According to revPBE, Ca4GdO(BO3)3 in Cm (remark: in its own antiferromagnetic order) has a net magnetic moment μ of 0.00 Bohr magnetons per atom.
At the LDA level, cubic BaTiO3 in Pm-3m shows an average volume per atom of 12.2 Å³ per atom. Experiment gives it a volume of 12.89 Å³/atom (diffraction).
At the PBE0 level, MnBr2 in P-3m1 shows a formation energy from the elements of -1.34 eV per atom. In the lab, it shows a formation enthalpy of -379.4 kJ/mol (298 K).
According to G₀W₀@r²SCAN, plus r²SCAN's shift by spin-orbit coupling, LaSbS2Br2 in P21/c (geometry: r2SCAN-rVV10) has a calculated E_g^dir of 3.52 eV.
According to r²SCAN+rVV10, Be4Si2O7(OH)2 in Cmc21 has an atomization energy per atom of 5.97 eV per atom.
According to r²SCANh, Cs2CdGe3Se8 in P212121 has an average volume per atom of 33.0 Å³ per atom. When it is measured, the volume is 31.10 Å³/atom (293 K, diffraction).
According to HSE06+D3, hcp Ru has an elastic constant C33 of 823 GPa, an elastic constant C44 of 242 GPa and an elastic constant C66 of 251 GPa. When Ru (P63/mmc) is measured, the C33 is 640.5 GPa (hexagonal, single crystal, 293 K, ultrasonic), the C44 is 189.2 GPa (hexagonal, single crystal, 293 K, ultrasonic) and the C66 is 191.3 GPa (hcp, single crystal, 173 K).
According to r²SCAN0, wurtzite CdSe in P63mc has an elastic constant C33 of 86.2 GPa, an elastic constant C44 of 14.1 GPa and an elastic constant C66 of 15.7 GPa. When CdSe (P63mc) is measured, the C33 is 84.51 GPa (single crystal, 300 K), the C44 is 13.15 GPa (wurtzite, single crystal, 298 K, adiabatic) and the C66 is 14.4 GPa (wurtzite, single crystal).
At the MS2 level, rutile-type FeF2 shows a shear modulus (isotropic average) of 31.8 GPa, a tensile modulus (isotropic) of 86.8 GPa, an orientation-averaged Poisson's ratio of 0.364, an elastic constant C11 of 119 GPa, an elastic constant C12 of 95.8 GPa and an elastic constant C13 of 91.7 GPa. Experiment gives it a C11 of 121.1 GPa (298 K), a C12 of 98.7 GPa (at 1.5 K) and a C13 of 88.81 GPa (298 K).
At the optB86b-vdW level, AlTi4N3 MAX phase shows an average volume per atom of 11.2 Å³ per atom. In the lab, it shows a volume of 11.33 Å³/atom (diffraction).
According to r²SCAN, Ni2ZrSn in Fm-3m has a formation energy from the elements of -0.49 eV per atom.
At the optB86b-vdW level, Fe2(SeO3)3 in P63/m shows a calculated band gap of 1.09 eV.
At the vdW-DF-cx level, C15 ZrCo2 in Fd-3m shows a net magnetic moment μ of 0.00 Bohr magnetons per atom.
At the SCAN, Reuss's bound, as under hydrostatic pressure level, rhodochrosite (MnCO3) in R-3c shows an incompressibility of 110 GPa. Experiment gives it a bulk modulus of 107 GPa (calcite structure, powder, 300 K, high-pressure energy-dispersive XRD).
According to vdW-DF3-opt2, monoclinic BiMnO3 in C2/c has a net magnetic moment μ of 0.80 Bohr magnetons per atom. Experimentally, it has a net moment of 0.78 μB/atom (at 5 K).
According to r²SCAN, tetradymite-type Sb2Te2Se has a longitudinal velocity of sound of 2.70 km/s, a shear wave velocity of 1.57 km/s and a Debye characteristic temperature of 149 K.